Computed values

formula & space group & case & observed & method & remark & result \\
\hline
monoclinic La4NiPt3Sn2 & Cm & under biaxial strain of +2% in the (010) plane & - & DFT (PBEsol) & - & theoretical VBM–CBM gap 0.00 eV \\
monoclinic C34H24S2 & C2/c & - & - & SCAN+rVV10 & - & formation energy per atom 0.01 eV per atom \\
tetragonal V4FeZn & P4/mmm & - & - & r²SCAN-L & - & magnetic moment per atom 0.01 Bohr magnetons per atom \\
cubic Ca2ScAsO6 & Fm-3m & - & - & hybrid DFT (HSE06) & - & theoretical minimum direct band gap 5.779 eV \\
monoclinic MgAgAlTe3 & Cm & - & - & M05-2X & - & theoretical VBM–CBM gap 3.97 eV \\
orthorhombic magnesium ditantalate & Cmmm & - & MgTa2O6 (P42/mnm): band gap 4.28 eV (absorption edge in optical transmission) & rMS-RPBEl & - & theoretical minimum direct band gap 2.799 eV \\
orthorhombic CaSn2Te3 & Immm & - & - & DFT (PBEsol) & - & atomic volume 31.5 A^3/atom \\
OsTlCl6 & R-3m & - & - & DFT-LDA & - & theoretical VBM–CBM gap 0.32 eV \\
anatase titania & I41/amd & under biaxial strain of -2% in the (001) plane & - & DFT (r2SCAN) & - & strain energy 9.118 meV/atom; mean in-plane normal stress in the tension-positive convention -6.175 GPa \\
monoclinic AuSnBi & Cm & - & - & OFR2 & doubtful: it includes the strain energy of another functional's geometry & formation energy per atom -0.02 eV per atom \\
tetragonal Pb4GeSe2Te3 & I4mm & - & - & hybrid DFT (HSE06) & - & atomic volume 31.6 A^3/atom \\
orthorhombic GePb5C5Sn & Pmm2 & - & - & DFT (r2SCAN) & - & formation energy per atom 1.14 eV per atom \\
tetragonal IrSi4O10 & P4/ncc & at the lattice parameters of CoSi4O10 & - & HSE06+D3 & - & theoretical VBM–CBM gap 2.66 eV \\
BaAg2AlSe4 & I222 & - & - & r²SCAN-L & - & DOS within ~0.2 eV of EF 0.376 states/eV per atom \\
monoclinic Ga5AlP2Sb4 & C2 & - & - & DFT (PBEsol) & - & formation energy per atom -0.19 eV per atom \\
orthorhombic PbZn2O3 & Immm & - & - & DFT (PBEsol) & doubtful & hole conductivity effective mass (directional harmonic mean) 0.898 mₑ \\